Computed values

LiCa2Ga in Fm-3m / HSE06 / V/N: 27 Å3/atom
Fe2GaGe2 in No. 12 / r²SCAN / theoretical E_gap: 0.0 eV
CrFe2GaGe2 in No. 65 / r²SCAN / largest atom-resolved magnetic moment: 2.22 μB / magnetisation μ_0M: 0.00 T / abs((N_↑ − N_↓)/(N_↑ + N_↓)) at E_F: 0.0 % / FM stabilisation energy against the most favourable competing order: -12 meV per magnetic atom
Cs15Mn2O3 in No. 174 / r²SCAN / formation energy from the elements: -0.5 eV per atom
Ca2Fe2O5 in No. 46 / PBE / formation energy from the elements: -2.1 eV per atom; vs measured: Ca2Fe2O5 (Pnma): formation enthalpy = -2130.1 kJ/mol (298 K)
CaF2 in Fm-3m / r2SCAN0 / theoretical E_gap: 10.7 eV; vs measured: band gap = 11.8 eV
BaCaCdP2 in No. 36 / HSE06 / theoretical minimum direct energy gap: 1.64 eV / calculated density: 4.39 g cm⁻³ / decomposition energy ΔE_d (compound minus competing phases): 42 meV per atom
NaNiFeF6 in No. 146 / PBE / V/N: 13 Å3/atom
WSeS in No. 62 / r2SCAN+rVV10 / V/N: 20 Å3/atom
Zr2Cr3Si3H in No. 129 / r²SCAN / largest atom-resolved magnetic moment: 2.60 μB / magnetisation μ_0M: 0.00 T / abs((N_↑ − N_↓)/(N_↑ + N_↓)) at E_F: 0.0 % / FM stabilisation energy against the most favourable competing order: -315.9 meV per magnetic atom
MnPd2F6 in No. 162 / PBE0 / magnetic moment: 0.1 μB/atom
Gd2Pt2Cu3Zn5 in No. 160 / r2SCAN+rVV10 / magnetic moment: 0.0 μB/atom